DFT results

[HSE03] orthorhombic KV2O5 (Pmmn, No. 59) (remark: doubtful: a reported test of magnetic order or of stability may not show what is said of it): net magnetic moment μ = 0.1 Bohr magnetons per atom
[PBEsol] orthorhombic FeCoPt (Imm2, No. 44), uniaxial [010] strain of +1%: net magnetic moment μ = 1.6 Bohr magnetons per atom
[PBEsol] Mg3Fe3As4 (P-43m) (remark: not the ground state): net magnetic moment μ = 0.4 Bohr magnetons per atom
[r2SCAN] monoclinic Co2V4O13 (C2/m, No. 12): net magnetic moment μ = 0.0 Bohr magnetons per atom
[PBEsol] cubic CaRuO3 (Pm-3m, No. 221), constrained to the SrRuO3 lattice: net magnetic moment μ = 0.4 Bohr magnetons per atom
[optB88-vdW] Mn2FePd (P4/mmm): net magnetic moment μ = 2.0 Bohr magnetons per atom
[PBEsol] tetragonal VHfZrNbO8 (I-4, No. 82), 1.5 GPa: net magnetic moment μ = 0.2 Bohr magnetons per atom
[PBE] rhombohedral TiBiMn2O6 (R3, No. 146): net magnetic moment μ = 0.1 Bohr magnetons per atom
[PBE] tetragonal BaNi2PAs (P4mm, No. 99), (001)-layered antiferromagnetic order: net magnetic moment μ = 0.0 Bohr magnetons per atom
[PBEsol] cubic Pr2V2O7 (Fd-3m, No. 227): net magnetic moment μ = 0.5 Bohr magnetons per atom
[WC] trigonal MnFeCo4Ni2 (P3m1, No. 156), biaxially strained by +2% in the (0001) plane, cell otherwise fixed: net magnetic moment μ = 1.1 Bohr magnetons per atom
[PBE] orthorhombic FeCoPtNi (Pmmm, No. 47), uniaxial [001] strain of -1.6%: net magnetic moment μ = 1.4 Bohr magnetons per atom; vs expt.: unstrained Fe0.25Co0.25Ni0.25Pt0.25 (alloy, Fm-3m): saturation moment per atom = 1.464 μB (magnetization isotherm at 50 K)
[PBEsol] orthorhombic Cu2SeSO8 (Amm2, No. 38), -2% equibiaxial strain in (001): net magnetic moment μ = 0.2 Bohr magnetons per atom
[rev-vdW-DF2] hexagonal SbVS4 (P-6m2, No. 187): net magnetic moment μ = 0.1 Bohr magnetons per atom
[PBEsol] L12 FeNi3, +2% equibiaxial strain in (001): net magnetic moment μ = 1.2 Bohr magnetons per atom; vs expt.: unstrained FeNi3 (Pm-3m): saturation moment per atom = 1.183 μB (magnetic induction)
[r2SCAN] FeVO4-II, constrained to the FePO4 lattice: net magnetic moment μ = 0.8 Bohr magnetons per atom
[LDA] trigonal RuSbBr6 (P-31m, No. 162) (remark: doubtful: the smearing may have much effect on the result): net magnetic moment μ = 0.1 Bohr magnetons per atom
[WC] cubic LaCoO3 (Pm-3m, No. 221) (remark: doubtful): net magnetic moment μ = 0.3 Bohr magnetons per atom; vs expt.: LaCoO3 (phase not stated): saturation moment per atom = 0.12 μB (10 K, tensile-strained epitaxial film on LSAT(110), magnetization curve)
[PBE+U] GdPb2Sn3 (P-421m): net magnetic moment μ = 1.3 Bohr magnetons per atom
[PBEsol] rhombohedral AgFeO2 (R-3m, No. 166): net magnetic moment μ = 0.3 Bohr magnetons per atom
[BLYP] TaTi2NbO8 (Pmmm): net magnetic moment μ = 0.1 Bohr magnetons per atom
[LDA] CoZnO2 (P3m1), -2% biaxial strain in the (0001) plane (remark: not the ground state): net magnetic moment μ = 0.6 Bohr magnetons per atom
[rSCAN] tetragonal BaSrMn2O6 (P4/mmm, No. 123), constrained to the BaSrTa2O6 lattice: net magnetic moment μ = 0.7 Bohr magnetons per atom
[revPBE] calcite-type VBO3, -1% equibiaxial strain in (0001): net magnetic moment μ = 0.4 Bohr magnetons per atom; vs expt.: unstrained VBO3 (R-3c): net moment = 0.362 μB/atom (from static magnetisation)